Q: What does PET-OMat-S (machine-learned potential) give for CdO6PtSn2 in Cmmm (remark: without LO-TO splitting)?
A: The ω_max(Γ) is 676 cm⁻¹.

Q: What does PET-MAD-S 1.6 (machine-learned potential) give for BaCaF2Br2 in P4mm (remark: without LO-TO splitting)?
A: The ω_max(Γ) is 292 cm⁻¹.

Q: What does SevenNet-l3i5+D3(BJ) (machine-learned potential) give for zinc indium telluride (ZnIn2Te4) in R3m (remark: without LO-TO splitting)?
A: The ω_max(Γ) is 176 cm⁻¹.
In the lab, ZnIn2Te4 (I-4) shows a highest zone-centre phonon of 171 cm⁻¹ (far-infrared reflectivity).

Q: What does r2SCAN meta-GGA give for AuCdGaTe3 in Cm (remark: without LO-TO splitting)?
A: The ω_max(Γ) is 211 cm⁻¹.

Q: What does HSE06 hybrid DFT give for CuCdAlS3 in Cm (+2% biaxial strain in the (001) plane, other dimensions held) (remark: without LO-TO splitting)?
A: The ω_max(Γ) is 458 cm⁻¹.

Q: What does MACE-MPA-0 (machine-learned potential) give for Cl6LiNa2Rh in R3 (remark: without LO-TO splitting)?
A: The ω_max(Γ) is 295 cm⁻¹.

Task: estimate the rVV10 result for Zr3Te5Se in R3 (on the lattice of Pt3Te5Se) (remark: without LO-TO splitting).
Answer: ω_max(Γ) 224 cm⁻¹

Task: estimate the PET-OMAD-S (machine-learned potential) result for ordered AlAs0.8Sb0.2 in I-4m2 (remark: without LO-TO splitting).
Answer: ω_max(Γ) 374 cm⁻¹

Q: What does r²SCAN+D3(BJ) give for antimony sulfoiodide (SbSI) in C2/m (remark: without LO-TO splitting)?
A: The ω_max(Γ) is 322 cm⁻¹.

Q: What does DFT (PBEsol) give for MgRhSc in P-62m (remark: without LO-TO splitting)?
A: The ω_max(Γ) is 347 cm⁻¹.

Q: What does r²SCAN+D3(BJ) give for AgAlAu2 in R-3m (remark: without LO-TO splitting)?
A: The ω_max(Γ) is 329 cm⁻¹.

Task: estimate the SevenNet-0 (machine-learned potential) result for Au2CuInNi in P3m1 (remark: without LO-TO splitting).
Answer: ω_max(Γ) 195 cm⁻¹

Q: What does HSE06 hybrid DFT give for ScWO4 in Cmmm (remark: without LO-TO splitting)?
A: The ω_max(Γ) is 867 cm⁻¹.

Q: What does r2SCAN meta-GGA give for CdInGaSe2Te2 in C2 (remark: without LO-TO splitting)?
A: The ω_max(Γ) is 237 cm⁻¹.

Task: estimate the r2SCAN meta-GGA result for CdMg2Te5Zn2 in R3m (remark: without LO-TO splitting).
Answer: ω_max(Γ) 286 cm⁻¹

Q: What does DFT-LDA give for hexagonal close-packed aluminum (+0.8% uniaxial strain along [0001]) (remark: without LO-TO splitting)?
A: The ω_max(Γ) is 310 cm⁻¹.

Task: estimate the DFT (PBEsol) result for tetragonal tungsten trioxide in P4/ncc (+3% uniaxial strain along [110], other dimensions held) (remark: without LO-TO splitting).
Answer: ω_max(Γ) 1062 cm⁻¹

Q: What does r2SCAN meta-GGA give for MoGe2C3 in P3m1 (remark: without LO-TO splitting)?
A: The ω_max(Γ) is 717 cm⁻¹.

Task: estimate the r2SCAN meta-GGA result for sodium gallium hydride (NaGaH4) in Cmcm (remark: without LO-TO splitting).
Answer: ω_max(Γ) 1910 cm⁻¹

Q: What does r2SCAN meta-GGA give for MoNiTi2 in Fm-3m (remark: without LO-TO splitting)?
A: The ω_max(Γ) is 270 cm⁻¹.

Q: What does MACE-MPA-0 (machine-learned potential) give for MgZrGa6 in P4/mmm (remark: without LO-TO splitting)?
A: The ω_max(Γ) is 229 cm⁻¹.

Q: What does PET-MAD-S 1.6 (machine-learned potential) give for KC2N2Br in C2/m (remark: without LO-TO splitting)?
A: The ω_max(Γ) is 2179 cm⁻¹.

Task: estimate the DFT (PBEsol) result for AsCa2ClMg2S2 in Imm2 (remark: without LO-TO splitting).
Answer: ω_max(Γ) 307 cm⁻¹

Task: estimate the r²SCAN+D3(BJ) result for 1T-palladium diselenide (at 2 GPa) (remark: without LO-TO splitting).
Answer: ω_max(Γ) 234 cm⁻¹
Experimentally, PdSe2 (orthorhombic puckered pentagonal layered, Pbca) at ambient pressure has a highest zone-centre phonon of 271.5 cm⁻¹ (300 K, Raman).

Q: What does r2SCAN meta-GGA give for As4CdSn2Zn in I-4 (at 3 GPa) (remark: without LO-TO splitting)?
A: The ω_max(Γ) is 247 cm⁻¹.

Q: What does PET-OMat-S (machine-learned potential) give for Hf2OSi in P6_3/mmc (+1% biaxial strain in the (0001) plane) (remark: without LO-TO splitting)?
A: The ω_max(Γ) is 383 cm⁻¹.

Q: What does r2SCAN meta-GGA give for GeO2SiSr6 in Imm2 (at 2 GPa) (remark: without LO-TO splitting)?
A: The ω_max(Γ) is 372 cm⁻¹.

Q: What does PET-OMat-S (machine-learned potential) give for In2NiPd in P4/mmm (on the lattice of Mg2PdNi) (remark: without LO-TO splitting)?
A: The ω_max(Γ) is 233 cm⁻¹.

Task: estimate the r2SCAN meta-GGA result for AuMnS2 in R-3m (remark: doubtful: it relaxed to a cell whose proportions differ from the given one's by over 8%; without LO-TO splitting).
Answer: ω_max(Γ) 402 cm⁻¹

Task: estimate the r2SCAN meta-GGA result for AlCNSi in P3m1 (remark: without LO-TO splitting).
Answer: ω_max(Γ) 801 cm⁻¹

Task: estimate the DFT (PBEsol) result for Cu7Al in Fm-3m (on the lattice of Rh7Al) (remark: without LO-TO splitting).
Answer: ω_max(Γ) 233 cm⁻¹

Task: estimate the r2SCAN meta-GGA result for zinc oxide (ZnO) in R3m (remark: without LO-TO splitting).
Answer: ω_max(Γ) 558 cm⁻¹
In the lab, ZnO (P63mc) shows a highest zone-centre phonon of 552 cm⁻¹ (the silent B1 mode, at 10 K, by inelastic neutron scattering, on a single crystal).